First-principles data

MACE-MPA-0 (machine-learned potential) gives KNa$_2$Nb$_3$O$_9$ in P3m1 a volume per atom of 13.3 Å^3/atom.
rVV10 predicts that a 2D slab of tungsten(IV) sulfide (WS$_2$) in P6$_3$/mmc (layer count 1) has a cleavage energy of 0.47 J m-2.
r²SCAN+D3(BJ) gives the Li2AuAlAs2(11-20) surface in R3m (8.5 Å thick film) (remark: doubtful: it includes the strain energy of another functional's geometry) an E$_{surf}$ of 0.54 J m-2.
rSCAN gives AuAg$_{12}$In$_3$ in Pmmm a density of states within about 0.4 eV of the Fermi energy of 0.281 states/eV per atom.
r²SCAN gives europous oxide (EuO) in Fm$\bar{3}$m a ⟨v$_F$⟩ of 1.542 10⁵ m/s and a maximum local spin moment of 6.609 Bohr magnetons. Experiment gives EuO (Fm-3m) an ordered moment of 6.9 μB (rock salt, for Eu).
PBEsol predicts that Zn$_6$SeS$_2$Te$_3$ in P31m has a unit cell dimension a of 7.048 angstrom and a unit cell dimension c of 6.686 angstrom.
PBEsol gives the (110) surface of rock-salt SnSe in Fm-3m (6.3 Å film) an average nearest-neighbour interatomic distance of 2.890 angstrom, a film thickness (nucleus to nucleus) of 4.062 angstrom and a smallest interatomic separation of 2.857 angstrom.
PET-MAD-S 1.6+D3(BJ) (machine-learned potential) gives Cd$_3$HgS$_4$ in Pm a ΔH$_f$ of -0.71 eV per atom.
PET-OMat-S (machine-learned potential) gives a neutral Al vacancy (site 2 of 2) in GaAl$_2$N$_3$ in P3m1 (+2% biaxial strain in the (0001) plane (cubic {111}), 24-atom supercell, referenced to the pure elements) a ΔE$_f$ of 8.68 eV.
MEAM (force field) gives L10 NiCu in P4/mmm a volume per atom of 11.4 Å^3/atom.
r²SCAN predicts that a (110)-oriented surface of magnesium germanium diphosphide (MgGeP$_2$) in I$\bar{4}$2d (6.1 Å thick film) has an EA of 4.68 eV.
PBE gives Ga2AlAsSb2 in Imm2 a unit cell dimension a of 4.290 angstrom, a b of 4.300 angstrom and a unit cell dimension c of 18.11 angstrom.
PBEsol predicts that a (11$\bar{2}$0)-oriented surface of NbZrN$_2$ in P$\bar{6}$m2 (9.1 Å thick film) has a density of states within about 0.2 eV of the Fermi energy of 0.556 states/eV per atom.
PBE+D3(BJ) predicts that MoSeTe in P2$_1$/m has a ΔH$_f$ of -0.45 eV per atom.
PBEsol predicts that a (11$\bar{2}$0)-oriented surface of silver tantalate (AgTaO$_3$) in R$\bar{3}$c (11.0 Å thick film) has an IP of 5.68 eV.
HSE06 gives In$_3$AlP$_4$ in Pmm2 a calculated VBM–CBM gap of 1.64 eV. When In3AlP4 (alloy, P63mc) is measured, the band gap is 2.05 eV (nanostructure, 300 K, cathodoluminescence).
HSE06@PBE predicts that a neutral O vacancy (next to 2 Zr) in hafnium zirconate (HfZrO$_4$) in P$\bar{4}$m2 (24 atoms/cell) has a calculated largest energy gap near the Fermi level of 3.656 eV and a calculated HOMO-LUMO energy gap ΔE$_{HL}$ of 2.072 eV.
PBEsol gives a neutral N vacancy in rock-salt scandium(III) nitride in Fm$\bar{3}$m (54 atoms/cell) a density of states within about 0.4 eV of the Fermi energy of 0.117 states/eV per atom.
PBE predicts that the (10-10) surface of δ-AuSn in P63/mmc (3.8 Å film) has a density of states within about 0.2 eV of the Fermi energy of 0.665 states/eV per atom.
r²SCAN predicts that a (10$\bar{1}$0)-oriented surface of hexagonal close-packed palladium (11.8 Å thick film) (remark: doubtful) has an E$_{surf}$ of 1.53 J m-2. Experiment gives Pd (fcc, Fm-3m) a mean surface energy of 2.1 J/m².
HSE06 gives elemental silicon (Si) a calculated direct band gap of 3.319 eV. Experimentally, it has a smallest direct gap of 3.4 eV (298 K, at Γ).
PBE gives Sb on the Se site in wurtzite zinc monoselenide (+2% biaxial strain in the (0001) plane, 1/18 doping) (remark: doubtful) a net magnetic moment of the simulation cell (spin only) of 0.252 Bohr magnetons and a maximum local spin moment of 0.046 Bohr magnetons.
HSE06 predicts that a (10$\bar{1}$0)-oriented surface of zinc monoxide (ZnO) (11.4 Å thick film) has a calculated direct band gap of 2.446 eV. In the lab, bulk ZnO (P63mc) shows a band gap of 3.2 eV (bulk).
r²SCAN predicts that a (110)-oriented surface of CuAu-I-type PtMn (10.1 Å thick film) (remark: not the ground state) has a total magnetic moment per atom of 2.31 μB/atom.